optB88-vdW gives YHg (110) (Pm3̄m) (15.6 Å film) a work function of 3.76 eV. PBE+D3(BJ) gives a two-dimensional crystal of SnCuO₂ (P4mm) (1 layer) a work function of 5.06 eV. DFT (PBE) predicts that Mg₄CdS₅ (R3m) has a hole mass (harmonic mean over directions) of 0.639 m_e, a shear modulus (Hill average) of 19.27 GPa, a Young's modulus (Hill average) of 51.79 GPa, an elastic constant C11 of 87.46 GPa and an elastic constant C12 of 42.22 GPa. DFT (PBE) predicts that the (001) surface of AlPO4 (P21) (4.5 Å film) has a theoretical smallest direct gap of 5.505 eV. DFT (LDA) predicts that PbCl2-type ThS₂ (001) (Pnma) (4.3 Å film) (remark: doubtful: it includes the strain energy of another functional's geometry) has a surface energy of 0.46 J/m². DFT (PBEsol) gives a neutral arsenic antisite on the phosphorus site in Ga₂Al₂PAs₃ (P1) (32-atom cell) a mean outward shift of the defect site's first shell of neighbours of 0.068 Å and a largest shift of a host atom of 0.072 Å. MACE-MPA-0+D3(BJ) (machine-learned potential) gives In₂GaSe₂S (Cm) a shear modulus (Hill average) of 18.27 GPa and a Young's modulus (Hill average) of 45.64 GPa. DFT (PBE) predicts that the (001) surface of HfTiSi (Cmcm) (8.6 Å film) (remark: doubtful: it includes the strain energy of another functional's geometry) has a surface energy of 1.51 J/m². DFT (PBE) gives K2NiAs2 (Cmcm) a volume of 27.3 Å³ per atom. When it is measured, the volume is 26.32 Å³/atom (diffraction). DFT (PBEsol) predicts that a magnesium substitutional on indium in In₂GeSiO₇ (Cm) (25% Mg) has a lattice constant a of 6.511 Å, a lattice constant b of 8.756 Å, a lattice constant c of 4.854 Å, a mean distance from the doped site to its 6 nearest neighbours of 2.119 Å and a change in volume per atom of -1.372 %. DFT (PBE) predicts that Si₇C (P4̄3m) has a formation energy of 0.18 eV per atom. MACE-MPA-0 (machine-learned potential) predicts that a two-dimensional crystal of Cu₄SO₃ (remark: doubtful) has a formation energy of -0.30 eV per atom. DFT (r2SCAN) gives a two-dimensional crystal of In₂Ga₂SSe₃ (Cm) (2 layers) (remark: doubtful) an ionization potential of 6.23 eV. PET-OMat-S (machine-learned potential) gives Y₆ScGaN₈ (C2/m) a bulk modulus of 157 GPa. DFT (PBEsol) gives CaAg (Cmcm) a density of states within about 0.4 eV of the Fermi level of 0.534 states/eV per atom. PET-OMat-S (machine-learned potential) predicts that CoAl₂ (P3̄m1) has a formation energy of -0.02 eV per atom. DFT (PBE) gives Pd3PtTe4 (P-3m1) a density of states within about 0.2 eV of the Fermi level of 0.499 states/eV per atom. DFT (r2SCAN) predicts that SiGe (100) (Ama2) (5.9 Å film, hydrogen-capped) has an electron affinity of 3.15 eV. DFT (r2SCAN) gives a neutral gallium antisite on the phosphorus site in InGaP₂ (R3̄m) (28-atom cell) a density of states within about 0.4 eV of the Fermi level of 0.275 states/eV per atom. RPBE gives a (010) film of CoB (about 11 Å thick, with Al for the outermost B) a theoretical band gap of 0.00 eV. HSEsol predicts that In4AlGaAs6 (Cm) has a theoretical smallest direct gap of 0.703 eV. DFT (LDA) gives D019 Ti₃Sn (0001) (9.4 Å film) (remark: doubtful: it includes the strain energy of another functional's geometry) a surface energy of 1.82 J/m². PBE0@PBE predicts that a neutral O vacancy (site 3 of 3) in SiO2 (I-4m2) (30-atom cell) has a theoretical widest gap near the Fermi level of 7.049 eV and a theoretical gap between filled and empty levels of 7.049 eV. In the lab, undoped SiO2 (amorphous, fused silica) shows a band gap of 9.0 eV (298 K). HSEsol predicts that WS₃ (Pm3̄m) has a theoretical band gap of 0.00 eV.